Calculated properties

When rock-salt lanthanum monoantimonide in #225 ((001) in-plane biaxial strain of -2%) is calculated with DFT-PBEsol (remark: doubtful), the ρ_ab (phonon-limited, 300 K) is 31.79 μΩ·cm, the phonon-induced electrical resistivity in the c direction at 300 K is 37.36 μΩ·cm, the electron-phonon coupling strength λ is 0.086 and the electronic mean free path at T = 300 K is 27.93 nm.

When Hf2CO in #164 (constrained to the Hf2CN lattice) is calculated with DFT-PBEsol, the ρ_ab (phonon-limited, 300 K) is 55.81 μΩ·cm, the phonon-induced electrical resistivity in the c direction at 300 K is 25.01 μΩ·cm, the electron-phonon coupling strength λ is 0.490 and the electronic mean free path at T = 300 K is 6.201 nm.

When LuAuGe in P63mc is calculated with DFT-PBEsol (remark: doubtful), the ρ_ab (phonon-limited, 300 K) is 56.37 μΩ·cm, the phonon-induced electrical resistivity in the c direction at 300 K is 127.1 μΩ·cm, the electron-phonon coupling strength λ is 0.155 and the electronic mean free path at T = 300 K is 18.33 nm. When it is measured, the resistivity is 90 μΩ cm (polycrystal, 300 K).

We ran DFT-r2SCAN on AlRu in P63/mmc and found that its ρ_ab (phonon-limited, 300 K) is 22.54 μΩ·cm, its phonon-induced electrical resistivity in the c direction at 300 K is 1.720 μΩ·cm, its electron-phonon coupling strength λ is 0.338 and its electronic mean free path at T = 300 K is 16.47 nm. When AlRu (Pm-3m) is measured, the resistivity is 14.3 μΩ cm (polycrystal, 300 K, van der Pauw).

When AlB2-type yttrium diboride in #191 is calculated with DFT-PBEsol, the ρ_ab (phonon-limited, 300 K) is 12.15 μΩ·cm, the phonon-induced electrical resistivity in the c direction at 300 K is 14.87 μΩ·cm, the electron-phonon coupling strength λ is 0.381 and the electronic mean free path at T = 300 K is 10.04 nm. Measurements on it find a resistivity of 39 μΩ cm (single crystal, in the basal plane, 293 K) and a resistivity of 39 μΩ cm (300 K).

When niobium hemicarbide in #164 is calculated with DFT-PBEsol, the ρ_ab (phonon-limited, 300 K) is 35.38 μΩ·cm, the phonon-induced electrical resistivity in the c direction at 300 K is 33.55 μΩ·cm, the electron-phonon coupling strength λ is 0.397 and the electronic mean free path at T = 300 K is 7.171 nm. Measurements on Nb2C (hcp, P63/mmc) find a resistivity of 65 μΩ cm (298 K).

We ran DFT-PBEsol on EuGe2-type calcium disilicide and found that its ρ_ab (phonon-limited, 300 K) is 18.45 μΩ·cm, its phonon-induced electrical resistivity in the c direction at 300 K is 32.35 μΩ·cm, its electron-phonon coupling strength λ is 0.221 and its electronic mean free path at T = 300 K is 16.21 nm. Experimentally, CaSi2 (3-layer polytype, R-3m) has a resistivity of 33.2 μΩ cm (polycrystal, 273 K). Experimentally, CaSi2 (6-layer polytype, R-3m) has a resistivity of 56 μΩ cm (single crystal, 295 K).

When fluorite-type AuGa2 ((001)-plane biaxial strain: +3%, cell clamped out of plane) is calculated with DFT-PBEsol, the ρ_ab (phonon-limited, 300 K) is 10.66 μΩ·cm, the phonon-induced electrical resistivity in the c direction at 300 K is 11.49 μΩ·cm, the electron-phonon coupling strength λ is 0.570 and the electronic mean free path at T = 300 K is 9.941 nm. In experiments on unstrained AuGa2 (Fm-3m), the resistivity is 12.9 μΩ cm (293 K, quoted from Jan and Pearson). In experiments on unstrained AuGa2 (fluorite, Fm-3m), the electron–phonon coupling constant is 0.442 (single crystal, by McMillan's formula, from measured Tc, assuming mu* = 0.1).

When hexagonal molybdenum monophosphide (at a pressure of 8 GPa) is calculated with DFT-PBEsol, the ρ_ab (phonon-limited, 300 K) is 10.29 μΩ·cm, the phonon-induced electrical resistivity in the c direction at 300 K is 7.462 μΩ·cm, the electron-phonon coupling strength λ is 0.259 and the electronic mean free path at T = 300 K is 12.32 nm.

We ran DFT-r2SCAN on D022 NbAl3 in I4/mmm (remark: doubtful) and found that its ρ_ab (phonon-limited, 300 K) is 22.46 μΩ·cm, its phonon-induced electrical resistivity in the c direction at 300 K is 20.51 μΩ·cm, its electron-phonon coupling strength λ is 0.067 and its electronic mean free path at T = 300 K is 49.40 nm.

When Ag3Sb in #164 is calculated with DFT-PBEsol (remark: doubtful), the ρ_ab (phonon-limited, 300 K) is 8.744 μΩ·cm. Experimentally, Ag3Sb (phase not stated) has a resistivity of 108 μΩ cm.

We ran DFT-PBEsol on tantalum(III) nitride in #189 (at a pressure of 9 GPa) and found that its ρ_ab (phonon-limited, 300 K) is 9.724 μΩ·cm, its phonon-induced electrical resistivity in the c direction at 300 K is 9.977 μΩ·cm, its electron-phonon coupling strength λ is 0.108 and its electronic mean free path at T = 300 K is 36.38 nm. In the lab, TaN (ε, P-62m) at ambient pressure shows a resistivity of 128 μΩ cm.

We ran DFT-PBEsol on Ti2CS in #194 and found that its ρ_ab (phonon-limited, 300 K) is 13.86 μΩ·cm, its phonon-induced electrical resistivity in the c direction at 300 K is 17.01 μΩ·cm, its electron-phonon coupling strength λ is 0.114 and its electronic mean free path at T = 300 K is 20.59 nm. As measured, Ti2CS (P63/mmc) has a resistivity of 52 μΩ cm (211 MAX phase, 300 K) and a resistivity of 52 μΩ cm (MAX phase, 300 K, residual resistivity ratio 2.3).

We ran DFT-PBEsol on B2 YZn in Pm-3m (-1% biaxial strain in the (001) plane) and found that its ρ_ab (phonon-limited, 300 K) is 71.73 μΩ·cm, its phonon-induced electrical resistivity in the c direction at 300 K is 58.00 μΩ·cm, its electron-phonon coupling strength λ is 0.813 and its electronic mean free path at T = 300 K is 1.933 nm. When unstrained YZn (β' (ordered beta-brass type), Pm-3m) is measured, the resistivity is 30 μΩ cm (single crystal, 298 K, approximate value).

When AlB2-type TiB2 in P6/mmm is calculated with DFT-r2SCAN, the ρ_ab (phonon-limited, 300 K) is 6.361 μΩ·cm, the phonon-induced electrical resistivity in the c direction at 300 K is 8.011 μΩ·cm, the electron-phonon coupling strength λ is 0.124 and the electronic mean free path at T = 300 K is 37.54 nm. As measured, TiB2 (P6/mmm) has a resistivity of 6.7 μΩ cm (single crystal, 298 K, 16.5 and 90 deg orientation to growth axis) and a resistivity of 6.5 μΩ cm (single crystal, along c, 293 K).

We ran DFT-r2SCAN on AgAl in #194 and found that its ρ_ab (phonon-limited, 300 K) is 9.412 μΩ·cm, its phonon-induced electrical resistivity in the c direction at 300 K is 10.28 μΩ·cm, its electron-phonon coupling strength λ is 0.450 and its electronic mean free path at T = 300 K is 11.88 nm.

We ran DFT-PBEsol on 211 MAX phase Ti2AlC ((0001) in-plane biaxial strain of +1.5%) and found that its ρ_ab (phonon-limited, 300 K) is 8.907 μΩ·cm, its phonon-induced electrical resistivity in the c direction at 300 K is 35.24 μΩ·cm, its electron-phonon coupling strength λ is 0.156 and its electronic mean free path at T = 300 K is 15.28 nm. As measured, unstrained Ti2AlC (211 MAX phase, P63/mmc) has a resistivity of 36 μΩ cm (300 K). As measured, unstrained Ti2AlC (P63/mmc) has a resistivity of 36 μΩ cm (295 K).

We ran DFT-PBEsol on VZrC2 in #187 (constrained to the VTaC2 lattice) and found that its ρ_ab (phonon-limited, 300 K) is 37.71 μΩ·cm, its phonon-induced electrical resistivity in the c direction at 300 K is 6.889 μΩ·cm, its electron-phonon coupling strength λ is 0.285 and its electronic mean free path at T = 300 K is 10.58 nm.

We ran DFT-PBEsol on Hf2RuC in P63/mmc (on the lattice of Ti2RuC) and found that its ρ_ab (phonon-limited, 300 K) is 16.41 μΩ·cm, its phonon-induced electrical resistivity in the c direction at 300 K is 15.79 μΩ·cm, its electron-phonon coupling strength λ is 0.493 and its electronic mean free path at T = 300 K is 6.249 nm.

We ran DFT-PBEsol on VNbN2 in #187 (remark: doubtful) and found that its ρ_ab (phonon-limited, 300 K) is 26.98 μΩ·cm, its phonon-induced electrical resistivity in the c direction at 300 K is 44.80 μΩ·cm, its electron-phonon coupling strength λ is 0.099 and its electronic mean free path at T = 300 K is 19.78 nm.

When bcc molybdenum ((001) in-plane biaxial strain of -0.8%) is calculated with DFT-r2SCAN, the ρ_ab (phonon-limited, 300 K) is 5.211 μΩ·cm, the phonon-induced electrical resistivity in the c direction at 300 K is 5.236 μΩ·cm, the electron-phonon coupling strength λ is 0.419 and the electronic mean free path at T = 300 K is 13.43 nm. When unstrained Mo (Im-3m) is measured, the resistivity is 5.6 μΩ cm (bulk). When unstrained Mo (bcc, Im-3m) is measured, the resistivity is 5 μΩ cm (298 K) and the electron–phonon coupling constant is 0.41.

We ran DFT-PBEsol on copper in #225 ((001) in-plane biaxial strain of -1.6%) and found that its ρ_ab (phonon-limited, 300 K) is 1.636 μΩ·cm, its phonon-induced electrical resistivity in the c direction at 300 K is 1.627 μΩ·cm, its electron-phonon coupling strength λ is 0.117 and its electronic mean free path at T = 300 K is 41.01 nm. As measured, unstrained Cu (Fm-3m) has a resistivity of 1.67 μΩ cm (293 K, bulk) and an electron–phonon coupling constant of 0.08 (femtosecond pump-probe reflectivity). As measured, unstrained Cu (fcc, Fm-3m) has a resistivity of 1.72 μΩ cm (293 K).

When YNiBC in #129 is calculated with DFT-PBEsol, the ρ_ab (phonon-limited, 300 K) is 15.49 μΩ·cm, the phonon-induced electrical resistivity in the c direction at 300 K is 16.36 μΩ·cm, the electron-phonon coupling strength λ is 0.188 and the electronic mean free path at T = 300 K is 16.80 nm.

We ran DFT-PBEsol on Nb2AlC MAX phase in P63/mmc (at 2 GPa) and found that its ρ_ab (phonon-limited, 300 K) is 11.37 μΩ·cm, its phonon-induced electrical resistivity in the c direction at 300 K is 55.31 μΩ·cm, its electron-phonon coupling strength λ is 0.348 and its electronic mean free path at T = 300 K is 9.277 nm. As measured, Nb2AlC (P63/mmc) at ambient pressure has a resistivity of 29 μΩ cm (300 K) and a resistivity of 39 μΩ cm (295 K).